DFT results

r2SCAN gives TiNb (Pm-3m) a mean atomic volume of 18 Å^3/atom.
PBE predicts that Mn4Se3S (R3m, no. 160) has a heat of formation of -0.5 eV per atom.
r2SCAN gives La2AgTl (P4/mmm) a net spin moment of 0.2 μ_B/atom.
HSE06 predicts that Cs2MgSn (Cmcm, no. 63) has a calculated E_g of 0.7 eV.
Measurements on Rb2GeO3 (P21/c) find a volume of 19.72 Å³/atom (diffraction). r2SCAN+U gives Rb2GeO3 (Cmc21, no. 36) a mean atomic volume of 20 Å^3/atom.
PBEsol predicts that KPt2O4 (I41/a, no. 88) has a heat of formation of -0.8 eV per atom.
PBE force theorem gives FeCrO3 (R3c, no. 161) (transition: Néel) a paramagnetic Curie temperature θ_p (force theorem) of -1333 K, a force-theorem magnon bandwidth of 198 meV and a spin-wave velocity c from force-theorem calculations of 21.6 km/s.
r2SCAN+D4 gives Ac2SeS2 (Pnma, no. 62) a heat of formation of -2.5 eV per atom.
Experimentally, AgCl (Fm-3m) has a smallest direct gap of 5.15 eV. HSE06 predicts that B2 silver(I) chloride has a calculated minimum direct band gap of 3.58 eV.
r2SCAN+rVV10 gives Rb2MoSe4 (Pnma, no. 62) a heat of formation of -1.0 eV per atom.
r2SCAN gives ZrSe2S (P21/m) a theoretical density of 4.94 g/cm³, a decomposition energy (negative if stable) of -13 meV per atom and a cohesive energy of 4.74 eV per atom.
G₀W₀@r2SCAN gives KInTe (P63/mmc, no. 194) (start: r²SCAN) a minimum direct G0W0 band gap (r2SCAN starting point) of 1.59 eV and a smallest vertical gap minus band gap by single-shot GW on r2SCAN orbitals of 0.31 eV.